Computed values

ordered Mg₀.₇₅Hg₀.₂₅Se (No. 31) was studied in HSE06 hybrid DFT, where its theoretical widest gap in the density of states around EF equals 2.529 eV and its theoretical gap between the highest occupied and lowest unoccupied levels equals 2.529 eV.

Ba substituting for Rb in RbCuO2 (C2/c) (1 in 8) was studied in HSE06 hybrid DFT, where its theoretical widest gap in the density of states around EF equals 1.655 eV, its theoretical gap between the highest occupied and lowest unoccupied levels equals 0.430 eV, its net spin magnetisation per cell equals 1 μB and its max. atomic spin moment ms equals 0.430 μB.

The Hf_Cu defect in 2H β-CuCNS (sublattice concentration 1/8) was studied in MS-B86bl, where its theoretical widest gap in the density of states around EF equals 1.088 eV and its theoretical gap between the highest occupied and lowest unoccupied levels equals 0.648 eV. In the lab, undoped CuCNS (P63mc) shows a band gap of 3.6 eV.

Within HSE06 hybrid DFT, a neutral Mg vacancy (site 2 of 2) in Mg2PbMnO6 (R3) (40-atom cell) is found to have a theoretical widest gap in the density of states around EF of 1.560 eV, a theoretical gap between the highest occupied and lowest unoccupied levels of 0.278 eV, a net spin magnetisation per cell of 10 μB and a max. atomic spin moment ms of 2.789 μB.

The neutral Vac_Mg defect in AlFeMgO₄ (No. 74) (periodic cell with 28 atoms) was studied in DFT (PBEsol), where its theoretical widest gap in the density of states around EF equals 0.560 eV and its theoretical gap between the highest occupied and lowest unoccupied levels equals 0.015 eV.

The Ta_Mg defect (6-fold site) in majindeite (Mo₃Mg₂O₈) (sublattice concentration 1/4) was studied in HSE06 hybrid DFT (remark: doubtful: a label or description may not fit the structure that was computed), where its theoretical widest gap in the density of states around EF equals 0.575 eV and its theoretical gap between the highest occupied and lowest unoccupied levels equals 0.000 eV.

Within HSE06+D3(BJ), gray selenium is found to have a theoretical widest gap in the density of states around EF of 1.517 eV and a theoretical gap between the highest occupied and lowest unoccupied levels of 1.517 eV. In experiments on it, the band gap is 1.77 eV (hexagonal).

The neutral Ru_Se defect in RuSe₂ (ruthenium diselenide) (No. 205) (periodic cell with 24 atoms) was studied in DFT (PBEsol) (remark: doubtful), where its theoretical widest gap in the density of states around EF equals 0.214 eV. In the lab, undoped RuSe2 (Pa-3) shows a band gap of 0.9 eV.